At the DFT-r2SCAN level, Ni3BeB2 in No. 42 shows an E_form of -0.31 eV per atom. According to DFT-r2SCAN, the (310) surface of NbO in No. 221 has a surface energy of 2.04 J m-2. At the r2SCAN+rVV10 level, Ca2RuC18H18Br6 in No. 147 shows an E_form of -0.39 eV per atom. At the DFT-r2SCAN level, the (110) surface of Hf3C2N in No. 139 shows a surface energy of 1.72 J m-2. At the DFT-r2SCAN level, SnB4S7 in Pmn21 shows a cell volume per atom of 16.3 Å³/atom. At the Meep, on r2SCAN with the gap of HSE06 level, Lu2In2Te3Se in No. 160 shows a WGP extinction ratio at 365 nm of 48.9 dB and a transmittance of the wire-grid polariser at a wavelength of 365 nm of 56 %. At the r2SCANh level, AlVO4 in No. 12 shows a theoretical smallest direct gap of 3.68 eV, a D_calc of 3.73 g/cc and an energy above the convex hull of competing phases of 13 meV atom⁻¹. According to DFT-r2SCAN, In6SnO7(OH)7 in No. 1 has a D_calc of 6.05 g/cc, an energy above the convex hull of competing phases of 32 meV atom⁻¹ and a cohesive energy Ec of 4.16 eV per atom. At the DFT-r2SCAN level, LaAsO4 in No. 141 (temperature: 300) shows a κL along the highest-κ direction at 300 K (r2SCAN, BTE) of 11.71 W/(m·K), an average lattice thermal conductivity κL at 300 K without isotope scattering (Boltzmann transport equation, r2SCAN) of 9.22 W/(m·K), a four-phonon scattering fraction for heat-carrying modes at 300 K from the Boltzmann transport equation with r2SCAN of 6.3 %, a MFP below which phonons contribute 50% of κ_lat at 300 K (r²SCAN, BTE) of 33.5 nm, a r2SCAN phonon thermal conductivity in the a direction at 300 K from Boltzmann transport theory of 7.95 W/(m·K) and a lattice thermal cond. κ_latt ∥ b (T = 300 K, r2SCAN, Boltzmann eq.) of 7.95 W/(m·K). At the DFT-r2SCAN level, the (211) surface of ordered Sn0.5Ge0.25Si0.25 in No. 122 shows a surface energy of 0.95 J m-2. According to DFT-r2SCAN, the (10-17) surface of Ta4C3 in R3m has a surface energy of 2.59 J m-2. Measurements on GeTe (R3m) find a formation enthalpy of -49.5 kJ/mol, or -0.2565 eV/atom (powder, 298 K). According to r2SCAN+rVV10, rhombohedral GeTe has an E_form of -0.04 eV per atom.